Task: estimate the PET-OMat-S (machine-learned potential) result for Cs2Mg2SbBi (P4mm).
Answer: atomic volume 38.7 Å³ per atom

Task: estimate the GGA-PBE result for CuCdS2 (P-4m2).
Answer: atomic volume 21.6 Å³ per atom

Q: What does GGA-PBEsol give for anatase HfO2?
A: The atomic volume is 13.9 Å³ per atom.
Experimentally, HfO2 (P21/c) has a volume of 11.53 Å³/atom (diffraction).

Task: estimate the GGA-PBEsol result for CdHgS2 (P3m1) (P3m1 ordered phase, 50% dissimilar pairs).
Answer: atomic volume 25.1 Å³ per atom

Q: What does DFT-LDA give for Na2Se (P6_3/mmc) (at 0.5 GPa)?
A: The atomic volume is 21.0 Å³ per atom.
In the lab, Na2Se (Fm-3m) at ambient pressure shows a volume of 26.31 Å³/atom (diffraction).

Task: estimate the SevenNet-0 (machine-learned potential) result for In2AlGaO6 (R3) (-3% isotropic strain within the (0001) plane).
Answer: atomic volume 10.7 Å³ per atom

Task: estimate the DFT-LDA result for TaMoS2Se2 (P3m1).
Answer: atomic volume 18.9 Å³ per atom

Q: What does PET-MAD-S 1.6 (machine-learned potential) give for GaAs (P4/mmm)?
A: The atomic volume is 19.8 Å³ per atom.
Experimentally, GaAs (F-43m) has a volume of 22.59 Å³/atom (diffraction).

Q: What does RPBE give for CsAu3Se2 (P-3m1) (-2.25% isotropic strain within the (10-10) plane)?
A: The atomic volume is 37.7 Å³ per atom.
When unstrained CsAu3Se2 (P-3m1) is measured, the volume is 29.64 Å³/atom (diffraction).

Task: estimate the TPSS result for SnGe2O6 (C2) (-1.2% isotropic strain within the (001) plane).
Answer: atomic volume 15.5 Å³ per atom

Q: What does rVV10 give for GaB3N2P2 (Pmm2) (at 8 GPa)?
A: The atomic volume is 12.0 Å³ per atom.

Q: What does rVV10 give for fcc Pt?
A: The atomic volume is 16.3 Å³ per atom.
When it is measured, the volume is 15.09 Å³/atom (diffraction).

Q: What does PET-OMAD-S (machine-learned potential) give for B2 RhAl (Pm-3m)?
A: The atomic volume is 13.1 Å³ per atom.

Q: What does BLYP give for Li (Fm-3m) (remark: doubtful: the k-mesh, or the interpolation on it, may be too coarse)?
A: The atomic volume is 19.5 Å³ per atom.
Experimentally, it has a volume of 21.35 Å³/atom (diffraction).

Task: estimate the PET-OMat-S (machine-learned potential) result for CsGeBrCl2 (P4/mmm).
Answer: atomic volume 32.2 Å³ per atom

Task: estimate the GGA-PBEsol result for TaAl2 (P6_222).
Answer: atomic volume 16.5 Å³ per atom

Q: What does GGA-PBEsol give for HfZrO4 (Pban)?
A: The atomic volume is 10.9 Å³ per atom.

Task: estimate the GGA-PBEsol result for PtSn4 (Ccce) (+0.5% isotropic strain within the (001) plane).
Answer: atomic volume 23.5 Å³ per atom
Experimentally, unstrained PtSn4 (Ccce) has a volume of 23.39 Å³/atom (diffraction).

Q: What does GGA-PBE give for ScNb (R-3m)?
A: The atomic volume is 20.4 Å³ per atom.

Q: What does MACE-MPA-0 (machine-learned potential) give for K2MgC2O6 (R-3m)?
A: The atomic volume is 12.9 Å³ per atom.

Task: estimate the GGA-PBEsol result for Be12Ta (I4/mmm) (+4.5% biaxial strain in the (100) plane).
Answer: atomic volume 9.3 Å³ per atom

Task: estimate the GFN1-xTB (tight binding) result for PdNi3Si4 (Pm) (uniaxially strained by +0.5% along [100]) (remark: doubtful: it relaxed to a cell whose proportions differ from the given one's by over 8%).
Answer: atomic volume 14.4 Å³ per atom

Task: estimate the EAM (force field) result for CoPt2Ni (Pmmm) (-3% biaxial strain in the (001) plane).
Answer: atomic volume 12.4 Å³ per atom

Q: What does MACE-MPA-0 (machine-learned potential) give for LiNbO3 (P4/mbm)?
A: The atomic volume is 11.8 Å³ per atom.
In experiments on LiNbO3 (R3c), the volume is 10.63 Å³/atom (293 K, diffraction).